{"compound": "CoMn2NbO6", "space_group": "P1, No. 1", "method": "DFT-HSE06", "maximum local spin moment [Bohr magnetons]": 4.122}
{"compound": "cesium manganese bromide", "space_group": "P63/mmc, No. 194", "method": "DFT-HSE06", "remark": "not the ground state", "maximum local spin moment [Bohr magnetons]": 4.618, "experimental value": "ordered moment 3.3 μB (for Mn, neutron diffraction)"}
{"compound": "Ti4VSe8", "space_group": "C2/m, No. 12", "method": "DFT-HSE06", "maximum local spin moment [Bohr magnetons]": 2.226}
{"compound": "BaLaFeTaO6", "space_group": "I-4, No. 82", "system": "-0.8% uniaxial strain along [100]", "method": "DFT-HSE06", "maximum local spin moment [Bohr magnetons]": 3.661}
{"compound": "WNi7", "space_group": "Fm-3m, No. 225", "system": "+2.4% uniaxial strain along [111]", "method": "DFT-HSE06", "remark": "doubtful", "maximum local spin moment [Bohr magnetons]": 1.049}
{"compound": "nickel orthosilicate spinel", "method": "HSEsol", "maximum local spin moment [Bohr magnetons]": 1.702, "experimental value": "Ni2SiO4 (Pnma): ordered moment 2.08 μB (for Ni, the larger of two sites' moments, at 2 K, by neutron diffraction, on a powder)"}
{"compound": "Ba2LaRuO6", "space_group": "R-3, No. 148", "system": "+0.8% uniaxial strain along [1-100]", "method": "DFT-PBEsol", "maximum local spin moment [Bohr magnetons]": 1.498, "E_strain [meV per atom]": 0.025, "tension-positive uniaxial stress [GPa]": 0.531, "experimental value": "unstrained Ba2LaRuO6 (P-1): ordered moment 1.96 μB (powder, for Ru, neutron diffraction)"}
{"compound": "MnGe4S5", "space_group": "I4, No. 79", "system": "on the lattice of MnGe4Se5", "method": "DFT-HSE06", "maximum local spin moment [Bohr magnetons]": 4.481}